{"formula": "scandium gold vanadium oxide ScAuV2O7", "sg": "#5", "xc": "DFT (r2SCAN)", "remark": "doubtful: two programs disagree under PBEsol", "electron effective mass m* [m₀]": 2.88}
{"formula": "platinum telluride Pt3Te2", "sg": "#155", "case": "biaxially strained by +0.75% in the (11-20) plane", "xc": "mBEEF", "electronic DOS in a window of about ±0.2 eV centered on the Fermi energy [states/eV per atom]": 0.319}
{"formula": "intermetallic Pt5Rh2Al7", "sg": "#65", "xc": "DFT (r2SCAN)", "electronic DOS in a window of about ±0.4 eV centered on the Fermi energy [states/eV per atom]": 0.369}
{"formula": "Al2Se3 (aluminum selenide)", "sg": "#33", "case": "[100] axis strained uniaxially by -1.6%", "xc": "DFT (r2SCAN)", "remark": "doubtful", "electron effective mass m* [m₀]": 0.44}
{"formula": "Hg5ZnSe5Te", "sg": "#143", "xc": "mBJ", "theoretical VBM–CBM gap [eV]": 0.32}
{"formula": "intermetallic FeCoPt5", "sg": "#160", "case": "[0001] axis strained uniaxially by +1.5%", "xc": "EAM (force field)", "energy difference ΔE with respect to the unstrained lattice [meV atom⁻¹]": 2.165, "σ (uniaxial, tension positive) [GPa]": 3.339}
{"formula": "intermetallic Au8Zn2Al", "sg": "#12", "case": "biaxially strained by -3% in the (100) plane", "xc": "r²SCAN+SOC", "electronic DOS in a window of about ±0.4 eV centered on the Fermi energy [states/eV per atom]": 0.268}
{"formula": "Pb4ZnSe5", "sg": "R-3m", "case": "on the lattice of Pb4CdSe5", "xc": "DFT (r2SCAN)", "theoretical lowest direct band-gap energy E_dir [eV]": 0.609}
{"formula": "Pb4Ga4GeS12", "sg": "#114", "case": "biaxially strained by +1.2% in the (001) plane", "xc": "hybrid DFT (HSE06)", "lattice parameter a [Å]": 12.99, "c [Å]": 6.211, "crystal density [g/cm3]": 4.956, "average distance from each atom to its closest neighbor [Å]": 2.369, "minimum first-shell coordination distance d_min of Pb [Å]": 2.790, "distance from Pb to its farthest first-shell neighbor [Å]": 3.654, "measured": "unstrained Pb4Ga4GeS12 (P-421c): a = 12.673, c = 6.128 Å (293 K, diffraction); unstrained Pb4Ga4GeS12 (tetragonal, P-421c): density = 5.281 g/cm³ (calculated from X-ray cell)"}
{"formula": "CsHgNO3Cl2", "sg": "#194", "case": "biaxially strained by +0.5% in the (10-10) plane", "xc": "HSE12s", "theoretical VBM–CBM gap [eV]": 5.29, "measured": "unstrained CsHgNO3Cl2 (P63/mmc): band gap = 3.1 eV"}
{"formula": "cubic cesium silver bismuth bromide", "xc": "DFT-LDA", "hole effective mass (harmonic mean over directions) [m₀]": 0.341}
{"formula": "intermetallic Sr2PdCd", "sg": "#123", "xc": "OFR2", "formation energy per atom [eV/atom]": -0.38}
{"formula": "sodium scandium telluride NaScTe2", "sg": "#194", "xc": "TM", "theoretical VBM–CBM gap [eV]": 0.68, "measured": "NaScTe2 (R-3m): band gap = 1.2 eV (powder, optical absorption)"}
{"formula": "Sc2GeSe4", "sg": "#2", "xc": "optPBE-vdW", "remark": "doubtful: it includes the strain energy of another functional's geometry", "formation energy per atom [eV/atom]": -1.28}
{"formula": "intermetallic AuAg2Sn3", "sg": "#194", "xc": "hybrid DFT (HSE06)", "electronic DOS in a window of about ±0.4 eV centered on the Fermi energy [states/eV per atom]": 0.292}
{"formula": "intermetallic Ta2Ir2Zn", "sg": "#127", "xc": "DFT-LDA", "electronic DOS in a window of about ±0.2 eV centered on the Fermi energy [states/eV per atom]": 0.526}